Computed values

| formula | space group | system | functional | remark | result | experimental value |
|---|---|---|---|---|---|---|
| ordered Hg0.25Zn0.75Te | #156 | (11-20)-plane biaxial strain: +3% | r²SCAN | - | theoretical minimum vertical band gap 0.443 eV | - |
| GaP | - | +2% axial strain along [110] at fixed cross-section | r²SCAN | - | lowest Γ-point phonon frequency excluding acoustic modes (imaginary reported as negative) 349.2 cm^-1 | - |
| Hf2TiWSi8 | #21 | - | GGA-PBE | - | cell volume per atom 15.0 Å3/atom | - |
| Si3As4 | #159 | (0001)-plane biaxial strain: -3.6% | GGA-PBEsol | - | a 9.679 angstrom; length of lattice vector c 7.427 angstrom; mass per unit volume 4.232 g/cc; mean distance to the closest neighbouring atom 2.350 angstrom; shortest bond length from As to its first coordination sphere 2.340 angstrom; longest center-to-vertex distance in the As coordination polyhedron 2.428 angstrom | - |
| HfSnSe4 | - | nanosheet | PET-OMAD-S (machine-learned potential) | - | heat of formation -0.78 eV/atom | - |
| ordered Sn0.5Ge0.5Se | #31 | - | GGA-PBE | doubtful: it includes the strain energy of another functional's geometry | heat of formation -0.33 eV/atom | - |
| ordered In1.5Ga0.5O3 | #146 | -3% equibiaxial strain in (0001), other strain components zero | GGA-PBE | - | mean distance to the closest neighbouring atom 2.030 angstrom; shortest bond length from In to its first coordination sphere 2.090 angstrom; longest center-to-vertex distance in the In coordination polyhedron 2.257 angstrom | - |
| SnHg2SeTe2 | #164 | - | DFT-LDA | - | heat of formation -0.18 eV/atom | - |
| ordered Si2.5Ge0.5C2 | #119 | uniaxial strain ε = +1.5% along [001] | r²SCAN | - | a 3.172 angstrom; length of lattice vector c 23.88 angstrom; mass per unit volume 3.609 g/cc; mean distance to the closest neighbouring atom 1.948 angstrom; shortest bond length from Ge to its first coordination sphere 2.324 angstrom; longest center-to-vertex distance in the Ge coordination polyhedron 2.324 angstrom | - |
| ordered In0.5Al0.5As0.5P0.5 | #25 | (001)-plane biaxial strain: -1% | GGA-PBEsol | - | a 4.026 angstrom; unit-cell parameter b 4.051 angstrom; length of lattice vector c 5.829 angstrom; mass per unit volume 4.326 g/cc; mean distance to the closest neighbouring atom 2.443 angstrom; shortest bond length from As to its first coordination sphere 2.452 angstrom | - |
| Ge2N2O | #44 | - | PBE+D3(BJ) | - | heat of formation -0.45 eV/atom | - |
| Cr2Nb3N5 | #187 | - | GGA-PBE | - | average DOS within approximately ±0.2 eV of the Fermi level 0.419 states/eV per atom | - |
| GaAlNSb | #160 | - | rev-vdW-DF2 | - | a 3.159 angstrom; length of lattice vector c 25.80 angstrom; mass per unit volume 5.193 g/cc; mean distance to the closest neighbouring atom 2.121 angstrom | - |
| ordered Mg0.5Cd0.5Cl2 | - | nanosheet, uniaxial strain ε_yy = +4%, y in-plane and ⊥ shortest lattice vector | DFT-LDA | doubtful | lowest Γ-point phonon frequency excluding acoustic modes (imaginary reported as negative) 77.52 cm^-1 | - |
| LaRu3Pb2 | #191 | P = 3 GPa | TPSS | - | net magnetic moment μ 0.14 μ_B/atom | - |
| Pb2Ru2N3F3 | #42 | - | SCAN | doubtful: it includes the strain energy of another functional's geometry | heat of formation -0.60 eV/atom | - |
| ordered Ge0.2Si0.8C | #160 | - | HSE | - | theoretical minimum vertical band gap 4.265 eV | - |
| HgMnTe2 | #47 | - | HSE03 | - | net magnetic moment μ 0.00 μ_B/atom | - |
| NbTi3O8 | #10 | (010)-plane biaxial strain: +2% | vdW-DF-cx | - | cell volume per atom 11.0 Å3/atom | - |
| Cd4HgSe5 | I-4m2 | +1% biaxial strain in the (100) plane | Stillinger-Weber (force field) | - | cell volume per atom 28.1 Å3/atom | - |
| InSb3Te6 | - | nanosheet | GGA-PBE | doubtful | EA 4.80 eV | - |
| NdB6 | #221 | - | GGA-PBE | not the ground state | average DOS within approximately ±0.2 eV of the Fermi level 1.993 states/eV per atom; spin polarization near the Fermi level 96.34 %; largest atomic spin magnetic moment 3.164 μB | ordered moment = 1.74 μB (for Nd, roughly) |
| rock-salt ScN | - | (001)-plane biaxial strain: -1.5% | GGA-PBE | - | lowest Γ-point phonon frequency excluding acoustic modes (imaginary reported as negative) 251.8 cm^-1 | - |
| galena (PbS) | #225 | [001]–[110] shear strain: +2.4% | r²SCAN+SOC | - | elastic strain energy 0.959 meV per atom; shear stress τ 0.460 GPa | - |
| TiAl4 | #166 | - | GGA-PBE | - | average DOS within approximately ±0.2 eV of the Fermi level 0.575 states/eV per atom; Drude plasma energy ħω_p averaged over directions 5.916 eV; basal-plane Drude plasma energy ħω_p 6.863 eV; unscreened plasma frequency along c 3.285 eV; direction-averaged ρλ 10.28 10⁻¹⁶ Ω m²; bulk resistivity × MFP, basal plane 7.935 10⁻¹⁶ Ω m² | - |
| TiInN2 | #123 | - | DFT-LDA | without LO-TO splitting | highest-frequency Γ mode without LO–TO splitting 539 cm^-1 | - |
| Cs4GaNbBr12 | #166 | - | HSE06@PBE | - | theoretical minimum vertical band gap 1.825 eV | - |
| HgZn2S3 | P3m1 | -0.5% biaxial strain in the (0001) plane | DFT-LDA | - | m_h* (harmonic average over directions) 0.296 mₑ | - |
| zinc-blende ZnS | #216 | (001)-plane biaxial strain: +0.8% | GGA-PBEsol | without LO-TO splitting | highest-frequency Γ mode without LO–TO splitting 278 cm^-1 | unstrained ZnS (F-43m): highest zone-centre phonon = 278 cm⁻¹ (at 16 K, by Raman scattering) |
| SnPtS4 | P-3m1 | +2% biaxial strain in the (0001) plane, other dimensions held | PET-OMAD-S+D3(BJ) (machine-learned potential) | doubtful: it relaxed to a cell whose proportions differ from the given one's by over 8% | elastic strain energy 10.24 meV per atom; average in-plane stress (tensile positive) 4.308 GPa | - |
| La2FeAlO6 | P4/mmm | at 6 GPa | GGA-PBE | doubtful | largest atomic spin magnetic moment 2.082 μB | - |
| Fe2Mo | P63/mmc | - | GGA-PBE | doubtful | net magnetic moment μ 0.40 μ_B/atom | - |